Calculated properties

* Co4GaGe3 (space group R3): r2SCAN, for the best-conducting or the mean polarisation (remark: above a zero of ε1 at 0.48 eV that is too damped to count) energy of the first plasmon for the polarisation of highest conductivity or averaged over polarisations 19.40 eV
* tetragonal LiMnO2: r2SCAN G 72 GPa, Young modulus 178 GPa
* MgCr2O4 (space group Fd-3m): r2SCAN compression modulus 188 GPa; vs expt.: bulk modulus 189.6 GPa (with its pressure derivative fixed at 4, by X-ray diffraction, on a single crystal)
* Sc3Ga4 (space group Immm): r2SCAN+rVV10 (remark: the magnetic order is undecided) net magnetic moment μ 0.00 Bohr magnetons per atom
* BiSb3Te6 (space group R3m), (10-17) surface: r2SCAN+rVV10 γ_surf 0.41 J/m2
* Ti2VMo2 (space group R-3m): r2SCAN+rVV10, from the optical spectrum intraband plasma energy ħω_p 4.43 eV
* HfZrS6 (space group Pm): r2SCAN+D4 compression modulus 40 GPa
* orthorhombic Sm(CO3)(OH) (space group P212121): r2SCAN+rVV10 ρ_calc 5.24 g/cc, signed distance to the hull of all other phases (positive above) -33 meV atom⁻¹